ZrTiV10 (space group C2/m) was studied in PET-OMat-S (machine-learned potential), where its cell volume per atom equals 15 Å3/atom.

TaCs2OBr4Cl (space group I4mm, No. 107) was studied in r2SCAN meta-GGA, where its cell volume per atom equals 34 Å3/atom.

K4PdPtS4 (space group Cm) was studied in revPBE0, where its cell volume per atom equals 26 Å3/atom.

Within DFT (PBEsol), TaFeF6 (space group Fm-3m, No. 225) (-2% uniaxial strain along [001]) is found to have a cell volume per atom of 16 Å3/atom.

BaSr3Ni4Si4 (space group I4mm) (+0.75% biaxial strain in the (100) plane) was studied in optPBE-vdW, where its cell volume per atom equals 25 Å3/atom.

SiGe4C (space group P3m1) (+1.5% uniaxial strain along [1-100]) was studied in r2SCAN meta-GGA, where its cell volume per atom equals 19 Å3/atom.

Within r2SCAN meta-GGA, TiVN (space group P4/mmm) is found to have a cell volume per atom of 11 Å3/atom.

Within r2SCAN+rVV10, ordered Hf0.5Ti0.5N (space group R-3m, No. 166) is found to have a cell volume per atom of 11 Å3/atom.

Within rVV10, ordered Hf0.5Ti0.5Se2 (space group C2/c, No. 15) is found to have a cell volume per atom of 24 Å3/atom.

Within DFT (PBEsol), ordered Hf0.5Ti0.5O2 (space group I41md, No. 109) is found to have a cell volume per atom of 11 Å3/atom.

zinc-blende boron phosphide (space group F-43m, No. 216) (-2% biaxial strain in the (110) plane) was studied in TM, where its cell volume per atom equals 11 Å3/atom. When unstrained BP (F-43m) is measured, the volume is 11.77 Å³/atom (diffraction).

CdLiNaO2 (space group C2/m, No. 12) was studied in HSEsol, where its cell volume per atom equals 13 Å3/atom.

Within DFT-LDA, zirconium trisulfide (space group P21/m, No. 11) (-1.5% uniaxial strain along [010]) is found to have a cell volume per atom of 19 Å3/atom.

ordered Ga0.75Al0.25N (space group P-43m, No. 215) (+0.8% uniaxial strain along [001]) was studied in r2SCAN meta-GGA, where its cell volume per atom equals 11 Å3/atom.

Zr3MgN (space group Pmmm, No. 47) (at 12 GPa) was studied in HSE06 hybrid DFT, where its cell volume per atom equals 17 Å3/atom.

Within r2SCAN meta-GGA, CrB-type vanadium monoboride (-1.2% biaxial strain in the (100) plane) is found to have a cell volume per atom of 9 Å3/atom. Experimentally, unstrained VB (Cmcm) has a volume of 9.43 Å³/atom (diffraction).

Ag3Au2 (space group R-3m, No. 166) was studied in HSE06 hybrid DFT, where its cell volume per atom equals 18 Å3/atom.

Within DFT (PBEsol), FeRhAl2 (space group P4/mmm) is found to have a cell volume per atom of 12 Å3/atom.

LiCsTeO4 (space group F-43m, No. 216) was studied in r2SCAN+D4, where its cell volume per atom equals 22 Å3/atom.

Within HSEsol+SOC, LaZnPN (space group R3m) is found to have a cell volume per atom of 19 Å3/atom.

ZnIr2Mg3Si2 (space group P3m1, No. 156) was studied in r2SCAN meta-GGA, where its cell volume per atom equals 16 Å3/atom.

Within r2SCAN meta-GGA, TiSc2N (space group Immm, No. 71) is found to have a cell volume per atom of 17 Å3/atom.

Within r2SCAN meta-GGA, GaIr2Ti (space group Fm-3m, No. 225) is found to have a cell volume per atom of 14 Å3/atom.

2H-copper(I) aluminate was studied in r2SCAN meta-GGA, where its cell volume per atom equals 10 Å3/atom. When it is measured, the volume is 9.99 Å³/atom (diffraction).

Within PET-OMat-S (machine-learned potential), HgPb3S4 (space group P4/mmm, No. 123) is found to have a cell volume per atom of 26 Å3/atom.

HfZnO3 (space group Pnma, No. 62) was studied in OFR2, where its cell volume per atom equals 11 Å3/atom.

Within PET-MAD-S 1.6 (machine-learned potential), PdGeTe (space group Pmn21, No. 31) is found to have a cell volume per atom of 22 Å3/atom.

SnHgAg2S3Se (space group Cm, No. 8) was studied in r2SCAN+SOC, where its cell volume per atom equals 25 Å3/atom.

NaSr2LaSe4 (space group P2/m) (-1% biaxial strain in the (001) plane) was studied in r2SCAN meta-GGA, where its cell volume per atom equals 29 Å3/atom.

Nb2WC3 (space group Amm2, No. 38) was studied in PET-OMat-S (machine-learned potential), where its cell volume per atom equals 11 Å3/atom.

Within SevenNet-l3i5 (machine-learned potential), TaAg2PO6 (space group P-1, No. 2) is found to have a cell volume per atom of 14 Å3/atom.

Within MACE-MPA-0 (machine-learned potential), BaB2PbO6 (space group R-3, No. 148) (+2% biaxial strain in the (10-10) plane) is found to have a cell volume per atom of 15 Å3/atom.